Relaxed structures from a DFT study of Fe on Ga's site in GaAs (F-43m)

They can include metastable forms and reference structures, such as a clean host or a free molecule. Learned potentials proposed many of the starting structures, and made any amorphous part.

A periodic cell (As64FeGa63, net moment 5 μB), relaxed in r2SCAN:
128
Lattice="-11.336 0 11.336 0 11.336 11.336 -11.336 11.336 0" pbc="T T T"
Ga -2.829 2.83 0.002
Ga -5.671 5.67 0.003
Fe -11.335 11.333 0.001
Ga -2.829 -0.001 2.829
Ga -5.669 2.835 2.838
Ga 0 2.83 2.83
Ga -8.503 5.671 2.834
Ga -2.835 5.671 2.836
Ga -11.338 8.505 2.835
Ga -5.668 8.501 2.834
As -4.252 4.253 4.252
As -7.085 7.086 4.251
As -9.921 9.923 4.255
As -12.754 12.753 4.254
Ga -8.499 2.835 5.668
Ga -2.837 2.836 5.669
Ga -11.334 5.67 5.665
Ga -5.668 5.671 5.668
Ga -0.001 5.67 5.671
Ga -14.173 8.504 5.669
Ga -8.503 8.502 5.668
Ga -2.833 8.501 5.668
Ga -17.004 11.334 5.669
Ga -11.337 11.338 5.673
Ga -5.668 11.332 5.668
Ga -8.504 14.172 5.667
As -7.084 4.253 7.084
As -9.922 7.086 7.087
As -4.251 7.086 7.085
As -12.756 9.919 7.085
As -7.087 9.919 7.087
As -15.588 12.751 7.084
As -9.918 12.757 7.087
As -12.754 15.588 7.085
Ga -8.507 -0.001 8.508
Ga -11.335 2.831 8.507
Ga -5.667 2.836 8.499
Ga -14.169 5.665 8.505
Ga -8.5 5.671 8.501
Ga -2.834 5.671 8.502
Ga -17.003 8.503 8.499
Ga -11.337 8.505 8.503
Ga -5.669 8.501 8.503
Ga -14.171 11.337 8.502
Ga -8.503 11.338 8.503
Ga -2.832 11.338 8.505
Ga -11.337 14.172 8.503
Ga -5.666 14.171 8.506
As -9.919 4.256 9.92
As -12.754 7.087 9.918
As -7.086 7.086 9.923
As -15.587 9.918 9.916
As -9.919 9.92 9.92
As -4.256 9.922 9.921
As -18.417 12.753 9.918
As -12.753 12.754 9.919
As -7.087 12.756 9.918
As -15.587 15.588 9.918
As -9.916 15.587 9.916
As -12.75 18.42 9.922
Ga -8.506 2.83 11.335
Ga -11.336 5.672 11.336
Ga -5.665 5.67 11.335
Ga -19.838 8.505 11.336
Ga -14.169 8.505 11.335
Ga -8.502 8.504 11.338
Ga -2.833 8.506 11.337
Ga -16.999 11.339 11.335
Ga -11.336 11.338 11.336
Ga -5.672 11.338 11.338
Ga -14.17 14.172 11.335
Ga -8.502 14.172 11.338
Ga -11.336 16.999 11.336
As -21.27 12.736 12.738
As -18.422 15.587 12.748
As -12.737 21.266 12.739
As -12.752 4.256 12.753
As -15.585 7.086 12.75
As -9.917 7.086 12.755
As -18.416 9.923 12.752
As -12.752 9.92 12.753
As -7.085 9.918 12.756
As -15.585 12.757 12.755
As -9.918 12.753 12.754
As -4.254 12.753 12.755
As -12.756 15.586 12.756
As -7.085 15.587 12.755
As -15.586 18.424 12.756
As -9.922 18.42 12.75
Ga -8.503 5.665 14.169
Ga -11.334 8.504 14.17
Ga -5.668 8.503 14.173
Ga -19.839 11.339 14.169
Ga -14.169 11.338 14.169
Ga -8.502 11.337 14.171
Ga -17.005 14.173 14.168
Ga -11.335 14.172 14.17
Ga -14.174 17.002 14.173
As -12.749 7.086 15.586
As -15.585 9.919 15.586
As -9.916 9.919 15.587
As -7.084 12.75 15.589
As -18.419 12.756 15.588
As -12.754 12.756 15.585
As -21.26 15.588 15.585
As -15.589 15.584 15.591
As -9.918 15.587 15.587
As -18.423 18.419 15.585
As -12.758 18.423 15.587
As -15.584 21.258 15.584
Ga -8.499 8.504 17.004
Ga -11.335 11.338 17.001
Ga -14.167 14.171 17.007
Ga -17.004 17.005 17.004
As -12.751 9.922 18.417
As -15.588 12.754 18.42
As -9.918 12.753 18.419
As -18.417 15.583 18.419
As -12.748 15.588 18.422
As -21.251 18.424 18.422
As -15.584 18.418 18.423
As -18.424 21.258 18.425
Ga -11.335 8.506 19.839
Ga -19.835 17.002 19.835
As -12.737 12.737 21.271
As -15.586 15.588 21.261
As -18.421 18.423 21.251
As -21.27 21.267 21.272

A periodic cell (As27FeGa26, charge +1, net moment 2 μB), relaxed in HSE06:
54
Lattice="-8.502 0 8.502 0 8.502 8.502 -8.502 8.502 0" pbc="T T T"
Ga -2.853 0.036 2.844
Ga -0.016 2.821 2.829
Ga -5.679 2.856 2.831
Ga -8.493 5.691 2.843
Ga -2.826 5.658 2.834
As -4.25 4.249 4.252
As -7.076 7.091 4.262
As -9.919 9.917 4.266
Ga -5.654 0.035 5.653
Ga -2.824 2.859 5.672
Ga -11.329 5.67 5.674
Ga -5.676 5.658 5.67
Ga -8.499 8.503 5.678
Ga -5.672 11.34 5.674
As -7.096 4.23 7.087
As -9.914 7.08 7.089
As -4.271 7.092 7.073
As -12.733 9.92 7.083
As -7.086 9.924 7.089
As -9.91 12.772 7.094
Ga -5.672 2.82 8.484
Ga -14.149 5.683 8.517
Ga -8.503 5.659 8.502
Ga -2.847 5.696 8.478
Ga -11.325 8.504 8.505
Ga -5.677 8.504 8.503
Ga -8.499 11.348 8.505
Ga -2.831 11.318 8.493
Fe -8.494 16.981 8.499
As -9.918 4.23 9.908
As -12.731 7.087 9.93
As -7.092 7.08 9.914
As -15.571 9.868 9.934
As -9.914 9.925 9.918
As -4.267 9.925 9.918
As -12.756 12.746 9.922
As -7.089 12.772 9.914
As -9.939 15.594 9.939
Ga -5.679 5.673 11.326
Ga -8.501 8.504 11.329
Ga -11.329 11.34 11.332
Ga -14.149 8.509 11.354
As -9.928 7.095 12.743
As -7.088 9.922 12.745
As -12.75 9.928 12.754
As -15.586 12.747 12.752
As -9.918 12.75 12.753
As -12.753 15.571 12.752
Ga -8.517 5.699 14.164
Ga -11.345 8.522 14.167
Ga -8.516 11.318 14.177
As -9.92 9.867 15.593
As -12.748 12.745 15.584
As -15.546 15.586 15.581

A periodic cell (As27FeGa26, net moment 5 μB), relaxed in HSE06:
54
Lattice="-8.502 0 8.502 0 8.502 8.502 -8.502 8.502 0" pbc="T T T"
Ga -2.838 0.017 2.838
Ga -5.67 2.841 2.834
Ga -8.506 5.667 2.843
As -7.082 7.093 4.244
As -4.251 4.261 4.251
As -9.914 9.926 4.252
Ga -5.664 0.017 5.664
Ga -8.509 2.829 5.68
Ga -2.834 2.842 5.667
Ga -11.333 5.663 5.671
Ga -5.67 5.679 5.668
Ga -8.5 8.502 5.667
As -7.084 4.253 7.082
As -9.917 7.086 7.086
As -4.246 7.093 7.081
As -12.75 9.925 7.089
As -7.084 9.923 7.085
As -9.917 12.759 7.085
Ga -11.324 2.829 8.499
Ga -5.677 2.832 8.502
Ga -14.161 5.666 8.501
Ga -8.502 5.665 8.502
Ga -2.842 5.668 8.499
Ga -11.336 8.502 8.504
Ga -5.668 8.502 8.501
Ga -8.502 11.339 8.502
Fe -8.497 16.961 8.507
As -9.92 4.253 9.921
As -12.758 7.093 9.923
As -7.085 7.086 9.92
As -15.608 9.903 9.896
As -9.919 9.923 9.92
As -4.252 9.925 9.916
As -12.756 12.747 9.918
As -7.086 12.76 9.919
As -9.932 15.579 9.931
Ga -8.498 2.832 11.326
Ga -11.335 5.679 11.335
Ga -5.67 5.664 11.334
Ga -14.174 8.525 11.332
Ga -8.504 8.502 11.337
Ga -11.337 11.337 11.339
As -15.588 12.747 12.75
As -9.922 7.093 12.759
As -12.75 9.921 12.755
As -7.089 9.926 12.753
As -9.916 12.746 12.76
As -12.752 15.583 12.754
Ga -8.501 5.668 14.162
Ga -11.329 8.525 14.177
Ga -14.167 11.337 14.169
As -9.89 9.896 15.618
As -12.746 12.746 15.591
As -15.573 15.579 15.576

A periodic cell (As27FeGa26, charge -2, net moment 3 μB), relaxed in HSE06:
54
Lattice="-8.502 0 8.502 0 8.502 8.502 -8.502 8.502 0" pbc="T T T"
As -7.086 7.087 4.228
As -9.925 9.924 4.235
As -4.251 4.261 4.251
Ga -8.502 8.503 5.65
Ga -5.676 5.687 5.674
Ga -11.328 11.339 5.675
As -7.079 4.238 7.081
As -9.921 7.083 7.083
As -4.228 7.085 7.086
As -12.768 9.924 7.079
As -7.081 9.921 7.083
As -9.918 12.777 7.085
Ga -8.502 5.652 8.502
Ga -11.353 8.503 8.501
Ga -5.649 8.502 8.503
Ga -14.195 11.31 8.549
Ga -8.502 11.352 8.502
Fe -8.5 16.988 8.504
Ga -11.309 14.195 8.559
As -9.923 4.239 9.924
As -12.775 7.087 9.918
As -7.082 7.083 9.923
As -15.632 9.886 9.874
As -9.92 9.921 9.924
As -4.235 9.924 9.926
As -12.756 12.748 9.909
As -7.085 12.777 9.919
As -9.88 15.63 9.881
Ga -11.329 5.687 11.327
Ga -14.2 8.56 11.305
Ga -16.957 11.31 11.31
Ga -5.676 11.339 11.327
Ga -14.161 14.155 11.345
Ga -8.56 14.194 11.31
Ga -11.312 16.952 11.312
Ga -8.501 8.502 11.356
Ga -11.348 11.343 11.351
As -15.597 12.748 12.75
As -9.918 7.085 12.776
As -12.751 9.903 12.755
As -7.077 9.924 12.77
As -9.906 12.748 12.759
As -12.752 15.594 12.754
Ga -11.304 8.559 14.202
Ga -14.156 11.343 14.157
Ga -8.548 11.308 14.197
Ga -16.947 14.194 14.196
Ga -11.344 14.154 14.162
Ga -14.193 16.952 14.194
As -9.871 9.883 15.634
As -12.747 12.747 15.6
As -15.625 15.63 15.625
Ga -14.196 14.195 16.946
Ga -11.309 11.308 16.957

A periodic cell (As27FeGa26, charge -3, net moment 2 μB), relaxed in HSE06:
54
Lattice="-8.502 0 8.502 0 8.502 8.502 -8.502 8.502 0" pbc="T T T"
As -4.254 4.255 4.249
As -7.091 7.085 4.23
As -9.923 9.924 4.235
Ga -5.671 5.681 5.674
Ga -8.499 8.499 5.658
Ga -11.323 11.335 5.682
As -7.078 4.237 7.078
As -9.918 7.08 7.087
As -4.231 7.085 7.088
As -12.77 9.923 7.082
As -7.084 9.922 7.083
As -9.915 12.779 7.089
Ga -8.497 5.642 8.508
Ga -11.346 8.498 8.506
Ga -5.65 8.496 8.506
Ga -8.496 11.341 8.507
Ga -14.192 11.307 8.557
Ga -11.303 14.191 8.564
As -9.928 4.237 9.926
As -12.775 7.085 9.913
As -7.083 7.081 9.921
As -15.625 9.88 9.882
As -9.92 9.921 9.92
As -4.239 9.928 9.92
As -12.751 12.75 9.909
As -7.092 12.788 9.911
As -9.88 15.641 9.879
Ga -11.331 5.681 11.333
Ga -14.193 8.547 11.313
Ga -16.95 11.307 11.314
Ga -5.681 11.344 11.322
Ga -14.157 14.148 11.349
Ga -8.56 14.201 11.308
Ga -11.313 16.958 11.313
Ga -8.497 8.495 11.353
Ga -11.339 11.331 11.354
As -9.916 7.085 12.772
As -12.754 9.909 12.751
As -7.083 9.928 12.765
As -15.597 12.75 12.754
As -9.911 12.755 12.754
As -12.753 15.601 12.752
Ga -11.313 8.546 14.192
Ga -14.151 11.331 14.165
Ga -8.55 11.316 14.192
Ga -16.942 14.191 14.203
Ga -11.338 14.159 14.166
Ga -14.193 16.958 14.193
As -9.891 9.889 15.614
As -12.751 12.755 15.593
As -15.628 15.641 15.625
Ga -14.197 14.202 16.944
Fe -8.508 8.509 16.997
Ga -11.314 11.316 16.954

A periodic cell (As27FeGa26, charge -1, net moment 2 μB), relaxed in HSE06 with forces of up to 0.15 eV/Å left:
54
Lattice="-8.502 0 8.502 0 8.502 8.502 -8.502 8.502 0" pbc="T T T"
Fe -8.482 8.484 0.011
As -7.078 7.088 4.234
As -9.909 9.924 4.236
As -4.251 4.253 4.251
Ga -5.671 5.681 5.67
Ga -8.498 8.499 5.655
Ga -11.345 11.32 5.662
Ga -8.495 14.168 5.676
As -7.082 4.249 7.082
As -9.918 7.091 7.086
As -4.233 7.089 7.077
As -12.774 9.922 7.096
As -7.078 9.917 7.081
As -9.927 12.736 7.077
Ga -8.502 5.663 8.502
Ga -11.352 8.499 8.506
Ga -5.652 8.499 8.498
Ga -14.192 11.336 8.541
Ga -8.502 11.333 8.502
Ga -11.32 14.172 8.509
Ga -5.684 14.171 8.488
As -9.843 15.576 9.847
As -9.922 4.248 9.922
As -12.773 7.089 9.925
As -7.083 7.091 9.92
As -15.631 9.899 9.889
As -9.924 9.917 9.925
As -4.232 9.925 9.909
As -7.078 12.74 9.928
As -12.751 12.763 9.92
Ga -11.336 5.68 11.33
Ga -8.506 8.499 11.35
Ga -14.194 8.557 11.315
Ga -16.967 11.343 11.323
Ga -11.345 11.342 11.346
Ga -5.662 11.322 11.34
Ga -14.16 14.18 11.343
Ga -8.516 14.168 11.327
Ga -11.283 16.997 11.284
As -9.928 7.087 12.767
As -12.752 9.914 12.754
As -7.094 9.925 12.769
As -15.581 12.765 12.756
As -9.92 12.758 12.759
As -12.748 15.619 12.752
Ga -11.311 8.557 14.192
Ga -14.159 11.342 14.163
Ga -8.541 11.331 14.194
Ga -11.343 14.178 14.164
Ga -14.222 16.994 14.216
As -9.871 9.883 15.63
As -12.749 12.76 15.588
As -15.664 15.573 15.651
Ga -11.309 11.329 16.963

A periodic cell (As27FeGa26, charge -1, net moment 4 μB), relaxed in HSE06:
54
Lattice="-8.502 0 8.502 0 8.502 8.502 -8.502 8.502 0" pbc="T T T"
As -7.084 7.09 4.236
As -9.923 9.924 4.241
As -4.252 4.251 4.25
Ga -5.67 5.681 5.667
Ga -8.502 8.502 5.656
Ga -11.327 11.342 5.675
As -7.079 4.251 7.08
As -9.92 7.088 7.085
As -4.237 7.088 7.083
As -12.761 9.926 7.079
As -7.08 9.917 7.082
As -9.912 12.771 7.093
Ga -8.502 5.661 8.502
Ga -11.35 8.502 8.501
Ga -5.655 8.502 8.502
Ga -14.184 11.33 8.526
Ga -8.502 11.336 8.502
Ga -11.335 14.177 8.532
Fe -8.494 16.96 8.508
As -9.925 4.251 9.924
As -12.767 7.088 9.921
As -7.083 7.088 9.92
As -15.608 9.929 9.898
As -9.924 9.917 9.923
As -4.241 9.924 9.925
As -12.759 12.747 9.915
As -7.091 12.77 9.912
As -9.923 15.575 9.924
Ga -11.336 5.681 11.336
Ga -14.19 8.544 11.316
Ga -8.502 8.502 11.348
Ga -16.98 11.332 11.322
Ga -11.344 11.339 11.346
Ga -5.679 11.34 11.327
Ga -14.164 14.17 11.341
Ga -8.534 14.174 11.335
Ga -11.323 16.982 11.323
As -15.589 12.748 12.747
As -9.92 7.089 12.768
As -12.751 9.908 12.755
As -7.081 9.923 12.764
As -9.913 12.746 12.762
As -12.751 15.602 12.755
Ga -11.314 8.543 14.192
Ga -14.16 11.339 14.162
Ga -8.528 11.327 14.187
Ga -16.974 14.176 14.171
Ga -11.341 14.168 14.165
Ga -14.183 16.982 14.183
As -9.891 9.919 15.614
As -12.743 12.745 15.593
As -15.581 15.574 15.582
Ga -11.318 11.326 16.978
Ga -14.171 14.175 16.972

A periodic cell (As27FeGa26, charge +1), relaxed in HSE06:
54
Lattice="-8.502 0 8.502 0 8.502 8.502 -8.502 8.502 0" pbc="T T T"
Ga -2.811 2.819 0.028
Ga -5.661 5.677 0.026
Ga -2.847 0.058 2.845
Ga -0.028 2.825 2.814
Ga -5.668 2.853 2.835
Ga -8.483 5.678 2.84
Ga -2.84 5.677 2.841
As -7.078 7.098 4.25
As -4.251 4.259 4.252
As -9.911 9.923 4.267
Ga -5.656 0.058 5.655
Ga -8.481 2.817 5.693
Ga -2.834 2.853 5.665
Ga -11.327 5.661 5.676
Ga -5.664 5.678 5.66
Ga -0.026 5.681 5.661
Ga -8.497 8.498 5.677
Ga -5.671 11.332 5.672
As -7.085 4.263 7.081
As -9.917 7.085 7.086
As -4.255 7.1 7.076
As -12.734 9.922 7.091
As -7.087 9.922 7.087
As -9.914 12.755 7.088
Ga -5.686 2.825 8.467
Ga -8.501 5.674 8.502
Ga -2.842 5.68 8.47
Ga -11.325 8.499 8.506
Ga -5.679 8.499 8.499
Ga -8.501 11.334 8.503
Fe -8.492 16.907 8.511
As -15.698 9.822 9.804
As -9.92 4.264 9.92
As -12.749 7.098 9.927
As -7.086 7.085 9.92
As -9.916 9.922 9.918
As -4.268 9.924 9.912
As -12.757 12.74 9.919
As -7.088 12.757 9.917
As -9.882 15.653 9.876
Ga -5.675 5.663 11.328
Ga -14.187 8.517 11.318
Ga -8.505 8.5 11.328
Ga -11.331 11.332 11.334
As -7.092 9.925 12.739
As -15.587 12.741 12.749
As -9.926 7.099 12.752
As -12.751 9.93 12.755
As -9.916 12.739 12.76
As -12.751 15.573 12.755
Ga -11.314 8.518 14.192
As -12.744 12.739 15.589
As -15.625 15.653 15.629
As -9.798 9.809 15.713

A periodic cell (As27FeGa26, charge +1, net moment 4 μB), relaxed in HSE06 with forces of up to 0.11 eV/Å left:
54
Lattice="-8.502 0 8.502 0 8.502 8.502 -8.502 8.502 0" pbc="T T T"
Ga -5.663 5.671 0.011
Ga -2.836 0.046 2.836
Ga -5.663 2.841 2.838
Ga -8.496 5.672 2.84
As -7.082 7.089 4.248
As -4.253 4.256 4.251
As -9.906 9.919 4.257
Ga -5.667 0.046 5.665
Ga -8.508 2.834 5.684
Ga -2.84 2.842 5.661
Ga -11.332 5.67 5.672
Ga -5.67 5.683 5.668
Ga -0.01 5.674 5.663
Ga -8.497 8.504 5.672
As -7.088 4.249 7.085
As -9.918 7.083 7.086
As -4.249 7.09 7.08
As -12.746 9.919 7.096
As -7.081 9.923 7.082
As -9.922 12.738 7.08
Ga -11.32 2.835 8.501
Ga -5.68 2.838 8.5
Ga -8.501 5.675 8.501
Ga -2.838 5.674 8.487
Ga -11.332 8.505 8.507
Ga -5.673 8.504 8.497
Ga -8.502 11.339 8.502
Fe -8.496 16.956 8.508
As -9.916 4.251 9.917
As -12.754 7.089 9.923
As -7.085 7.083 9.921
As -15.61 9.892 9.895
As -9.921 9.923 9.922
As -4.256 9.918 9.906
As -12.755 12.745 9.911
As -7.082 12.74 9.924
As -9.936 15.567 9.934
Ga -8.5 2.839 11.323
Ga -11.336 5.682 11.335
Ga -5.67 5.672 11.333
Ga -14.177 8.529 11.329
Ga -8.507 8.505 11.333
Ga -11.339 11.342 11.341
As -7.097 9.921 12.748
As -15.594 12.746 12.75
As -9.922 7.088 12.754
As -12.751 9.909 12.756
As -9.909 12.744 12.759
As -12.751 15.586 12.755
Ga -11.324 8.53 14.18
Ga -14.165 11.343 14.167
As -9.888 9.883 15.621
As -12.746 12.744 15.597
As -15.569 15.567 15.572

A periodic cell (As27FeGa26, net moment 3 μB), relaxed in HSE06:
54
Lattice="-8.502 0 8.502 0 8.502 8.502 -8.502 8.502 0" pbc="T T T"
Ga -2.819 0.02 2.815
Ga -5.672 2.838 2.836
Ga -8.507 5.671 2.838
As -7.076 7.09 4.239
As -9.91 9.918 4.247
As -4.252 4.252 4.25
Ga -5.685 0.019 5.687
Ga -2.833 2.839 5.664
Ga -11.334 5.677 5.67
Ga -5.674 5.676 5.667
Ga -8.494 8.5 5.663
As -7.084 4.245 7.086
As -9.916 7.091 7.088
As -4.245 7.085 7.073
As -12.754 9.924 7.092
As -7.08 9.919 7.084
As -9.921 12.751 7.086
Ga -14.159 5.665 8.496
Ga -8.502 5.667 8.502
Ga -2.845 5.667 8.504
Ga -11.344 8.5 8.508
Ga -5.66 8.5 8.496
Ga -14.184 11.337 8.524
Ga -8.502 11.337 8.502
Fe -8.493 16.979 8.509
As -9.919 4.245 9.918
As -12.76 7.086 9.93
As -7.086 7.09 9.917
As -15.604 9.902 9.907
As -9.923 9.919 9.921
As -4.25 9.925 9.912
As -12.761 12.749 9.924
As -7.083 12.753 9.918
As -9.92 15.555 9.906
Ga -8.485 2.841 11.326
Ga -11.333 5.676 11.335
Ga -5.668 5.679 11.336
Ga -14.175 8.545 11.328
Ga -8.509 8.5 11.341
Ga -11.341 11.341 11.341
As -15.581 12.752 12.75
As -9.928 7.089 12.764
As -12.749 9.92 12.756
As -7.094 9.919 12.757
As -9.921 12.751 12.76
As -12.751 15.596 12.755
Ga -8.501 5.671 14.165
Ga -11.326 8.544 14.182
Ga -14.162 11.341 14.167
Ga -8.522 11.337 14.184
As -9.894 9.893 15.609
As -12.74 12.747 15.585
As -15.589 15.553 15.598
Ga -11.318 11.332 16.98

A periodic cell (As27FeGa26, charge +1, net moment 2 μB), relaxed in DD-RSH-CAM:
54
Lattice="-8.502 0 8.502 0 8.502 8.502 -8.502 8.502 0" pbc="T T T"
Ga -2.854 0.03 2.845
Ga -0.014 2.825 2.826
Ga -5.678 2.853 2.831
Ga -8.496 5.686 2.844
Ga -2.828 5.665 2.836
As -4.25 4.249 4.253
As -7.08 7.092 4.26
As -9.918 9.916 4.263
Ga -5.655 0.029 5.652
Ga -2.825 2.854 5.671
Ga -11.329 5.668 5.673
Ga -5.674 5.664 5.667
Ga -8.5 8.505 5.678
Ga -5.672 11.342 5.673
As -7.093 4.238 7.082
As -9.915 7.079 7.089
As -4.27 7.093 7.076
As -12.735 9.919 7.084
As -7.086 9.925 7.088
As -9.911 12.769 7.092
Ga -5.674 2.825 8.482
Ga -14.149 5.679 8.515
Ga -8.503 5.659 8.502
Ga -2.849 5.69 8.48
Ga -11.325 8.505 8.504
Ga -5.677 8.505 8.504
Ga -2.829 11.321 8.496
Ga -8.5 11.35 8.504
Fe -8.494 16.977 8.501
As -9.921 4.238 9.913
As -12.734 7.088 9.926
As -7.092 7.08 9.914
As -9.915 9.926 9.918
As -4.265 9.924 9.917
As -12.758 12.743 9.917
As -7.088 12.769 9.915
As -15.547 9.905 9.955
As -9.966 15.564 9.964
Ga -5.679 5.671 11.326
Ga -8.501 8.506 11.33
Ga -11.329 11.343 11.333
Ga -14.15 8.51 11.352
As -9.925 7.095 12.745
As -7.089 9.922 12.747
As -15.592 12.745 12.75
As -12.748 9.926 12.756
As -9.912 12.746 12.756
As -12.753 15.573 12.752
Ga -8.514 5.694 14.163
Ga -11.342 8.522 14.169
Ga -8.516 11.32 14.18
As -9.938 9.896 15.576
As -12.744 12.742 15.589
As -15.525 15.558 15.554

A periodic cell (As27FeGa26, net moment 5 μB), relaxed in DD-RSH-CAM:
54
Lattice="-8.502 0 8.502 0 8.502 8.502 -8.502 8.502 0" pbc="T T T"
Ga -2.84 0.013 2.84
Ga -5.67 2.841 2.834
Ga -8.505 5.661 2.847
As -7.083 7.092 4.246
As -4.251 4.26 4.251
As -9.915 9.925 4.252
Ga -5.662 0.013 5.662
Ga -8.505 2.834 5.674
Ga -2.834 2.841 5.667
Ga -11.334 5.665 5.671
Ga -5.67 5.678 5.667
Ga -8.501 8.503 5.668
As -7.083 4.255 7.082
As -9.918 7.086 7.086
As -4.248 7.092 7.082
As -12.75 9.925 7.087
As -7.084 9.922 7.085
As -9.917 12.758 7.085
Ga -11.33 2.834 8.502
Ga -5.672 2.837 8.501
Ga -14.156 5.661 8.502
Ga -8.502 5.667 8.502
Ga -2.846 5.662 8.499
Ga -11.335 8.502 8.503
Ga -5.668 8.502 8.502
Ga -8.502 11.338 8.502
Fe -8.497 16.964 8.507
As -9.92 4.255 9.922
As -12.756 7.092 9.922
As -7.084 7.086 9.92
As -15.592 9.919 9.913
As -9.918 9.922 9.92
As -4.253 9.925 9.918
As -12.757 12.747 9.919
As -7.086 12.759 9.919
As -9.94 15.567 9.938
Ga -8.5 2.837 11.332
Ga -11.335 5.678 11.335
Ga -5.669 5.665 11.334
Ga -14.168 8.521 11.338
Ga -8.503 8.502 11.336
Ga -11.336 11.337 11.337
As -15.585 12.748 12.75
As -9.921 7.092 12.758
As -12.75 9.925 12.755
As -7.088 9.925 12.753
As -9.919 12.747 12.76
As -12.752 15.585 12.754
Ga -8.501 5.662 14.158
Ga -11.334 8.52 14.172
Ga -14.168 11.337 14.17
As -9.907 9.914 15.6
As -12.746 12.746 15.588
As -15.565 15.567 15.568

A periodic cell (As27FeGa26, charge -1, net moment 4 μB), relaxed in DD-RSH-CAM with forces of up to 0.10 eV/Å left:
54
Lattice="-8.502 0 8.502 0 8.502 8.502 -8.502 8.502 0" pbc="T T T"
As -7.084 7.094 4.233
As -9.924 9.923 4.242
As -4.251 4.26 4.25
Ga -2.825 2.844 5.67
Ga -5.673 5.685 5.665
Ga -8.504 8.503 5.657
As -7.077 4.252 7.081
As -9.92 7.088 7.086
As -4.241 7.087 7.082
As -12.757 9.931 7.077
As -7.083 9.918 7.086
As -9.918 12.772 7.09
Ga -8.502 5.661 8.502
Ga -11.349 8.504 8.5
Ga -5.655 8.504 8.504
Ga -14.18 11.33 8.525
Ga -8.502 11.344 8.502
Ga -11.348 14.168 8.531
Fe -8.495 16.957 8.508
As -9.927 4.252 9.923
As -12.763 7.088 9.922
As -7.082 7.088 9.919
As -15.585 9.934 9.922
As -9.919 9.918 9.919
As -4.246 9.93 9.928
As -12.762 12.743 9.92
As -7.086 12.773 9.915
As -9.958 15.563 9.942
Ga -11.332 5.685 11.337
Ga -14.176 8.543 11.324
Ga -8.501 8.502 11.347
Ga -16.987 11.333 11.327
Ga -11.342 11.337 11.342
Ga -5.678 11.345 11.332
Ga -14.167 14.166 11.34
Ga -8.531 14.174 11.336
Ga -11.339 16.984 11.335
As -15.586 12.746 12.749
As -9.92 7.093 12.77
As -12.75 9.917 12.755
As -7.079 9.923 12.762
As -9.916 12.745 12.761
As -12.752 15.588 12.755
Ga -11.327 8.542 14.184
Ga -14.162 11.337 14.166
Ga -8.521 11.328 14.183
Ga -16.978 14.173 14.169
Ga -11.338 14.165 14.167
Ga -14.167 16.984 14.171
As -9.915 9.925 15.591
As -12.739 12.742 15.588
As -15.55 15.56 15.562
Ga -11.323 11.325 16.98
Ga -14.158 14.168 16.972

A periodic cell (As27FeGa26, charge -2, net moment 3 μB), relaxed in DD-RSH-CAM with forces of up to 0.11 eV/Å left:
54
Lattice="-8.502 0 8.502 0 8.502 8.502 -8.502 8.502 0" pbc="T T T"
Fe -8.498 8.497 0.003
As -7.089 7.09 4.227
As -9.912 9.928 4.231
As -4.251 4.266 4.251
Ga -5.671 5.691 5.671
Ga -8.499 8.5 5.654
Ga -11.344 11.319 5.662
Ga -8.475 14.159 5.687
As -7.077 4.25 7.079
As -9.917 7.09 7.086
As -4.228 7.089 7.09
As -12.773 9.927 7.094
As -7.08 9.921 7.083
As -9.926 12.749 7.079
Ga -8.502 5.655 8.503
Ga -11.349 8.5 8.505
Ga -5.654 8.495 8.502
Ga -14.174 11.342 8.536
Ga -8.502 11.329 8.502
Ga -11.317 14.16 8.53
As -9.926 4.25 9.927
As -12.777 7.091 9.915
As -7.084 7.088 9.921
As -9.921 9.921 9.924
As -4.231 9.93 9.911
As -15.582 9.957 9.925
As -12.743 12.763 9.917
As -7.079 12.752 9.924
As -9.921 15.576 9.918
Ga -11.333 5.691 11.332
Ga -14.186 8.538 11.32
Ga -16.971 11.341 11.332
Ga -11.344 11.329 11.348
Ga -5.663 11.32 11.34
Ga -14.165 14.151 11.341
Ga -8.532 14.163 11.317
Ga -11.325 16.969 11.324
Ga -8.503 8.495 11.351
As -9.914 12.764 12.747
As -9.914 7.089 12.776
As -12.749 9.903 12.757
As -7.092 9.929 12.772
As -15.59 12.763 12.763
As -12.752 15.595 12.753
Ga -11.316 8.531 14.19
Ga -14.158 11.329 14.161
Ga -8.536 11.339 14.176
Ga -11.338 14.156 14.167
Ga -14.181 16.968 14.181
As -9.921 9.953 15.583
As -12.757 12.763 15.591
As -15.587 15.575 15.584
Ga -11.328 11.339 16.969
Ga -14.187 14.163 16.973

A periodic cell (As27FeGa26, charge -3, net moment 2 μB), relaxed in DD-RSH-CAM:
54
Lattice="-8.502 0 8.502 0 8.502 8.502 -8.502 8.502 0" pbc="T T T"
As -4.253 4.251 4.249
As -7.092 7.092 4.228
As -9.921 9.923 4.233
Ga -5.663 5.678 5.664
Ga -8.5 8.492 5.659
Ga -11.332 11.316 5.671
As -7.075 4.262 7.074
As -9.92 7.096 7.085
As -4.232 7.087 7.089
As -12.772 9.924 7.083
As -7.081 9.917 7.081
As -9.919 12.758 7.085
Fe -8.514 0.026 8.49
Ga -8.499 5.652 8.504
Ga -11.347 8.492 8.504
Ga -5.652 8.492 8.508
Ga -14.174 11.332 8.53
Ga -8.499 11.324 8.505
Ga -11.314 14.164 8.537
Ga -5.684 14.157 8.477
As -9.931 4.261 9.927
As -12.776 7.09 9.911
As -7.083 7.088 9.919
As -9.923 9.917 9.922
As -4.236 9.925 9.916
As -15.579 9.951 9.928
As -12.754 12.762 9.915
As -7.088 12.754 9.917
As -9.902 15.579 9.91
Ga -11.339 5.678 11.34
Ga -14.181 8.525 11.324
Ga -8.496 8.492 11.35
Ga -16.978 11.333 11.332
Ga -11.334 11.333 11.346
Ga -5.666 11.317 11.337
Ga -14.158 14.164 11.348
Ga -8.526 14.156 11.322
Ga -11.314 16.965 11.317
As -9.915 7.089 12.77
As -12.754 9.919 12.751
As -7.088 9.925 12.767
As -15.591 12.761 12.751
As -9.918 12.768 12.753
As -12.75 15.612 12.758
Ga -11.322 8.529 14.183
Ga -14.159 11.332 14.171
Ga -8.525 11.341 14.172
Ga -16.97 14.163 14.189
Ga -11.334 14.161 14.173
Ga -14.191 16.965 14.192
As -9.936 9.963 15.568
As -12.754 12.768 15.588
As -15.599 15.578 15.602
Ga -11.334 11.34 16.979
